Computed values

## LiZnFeF6 (P-31c)
PBE+U results
highest spin moment of any atom: 4.420 μB

## γ-CuI
PBEsol results
electron effective mass m*: 0.14 m0
expt.: electron mass = 0.3 m_e (from emission band temperature shift, exciton-electron collision emission)

## trigonal Hf₃Ti₃C₄ (P3m1)
PBEsol results
ΔEf: -0.75 eV per atom

## Co2NiCu (Imm2), +3.6% shear strain between [100] and [010]
r²SCAN results
density of states N(E) averaged over approximately EF ± 0.2 eV: 0.836 states/eV per atom
avg. Fermi velocity vF: 3.270 10⁵ m/s
spin polarization near the Fermi level: -67.47 %
highest spin moment of any atom: 1.893 μB

## monoclinic SnSi₇ (Cm), uniaxial strain ε = +1.5% along [100]
PET-OMAD-S (machine-learned potential) results
strain energy: 1.772 meV/atom
uniaxial stress (tension positive): 1.765 GPa

## mazorite (Ba₃P₂O₈)
LDA results
ΔEf: -3.31 eV per atom
expt.: formation enthalpy = -992 kcal/mol (298 K)

## cubic NiFe (Fd-3m)
PBEsol results
net spin moment: 1.61 μ_B/atom
expt.: Fe0.5Ni0.5 (alloy, Fm-3m): saturation moment per atom = 1.69 μB (experimental value quoted from Swartzendruber et al.)

## rhombohedral Bi (R-3m), (0001)-plane biaxial strain: -1.5%, cell clamped out of plane
LDA results
density of states N(E) averaged over approximately EF ± 0.2 eV: 0.090 states/eV per atom
strain energy: 5.945 meV/atom
mean in-plane normal stress in the tension-positive convention: -1.831 GPa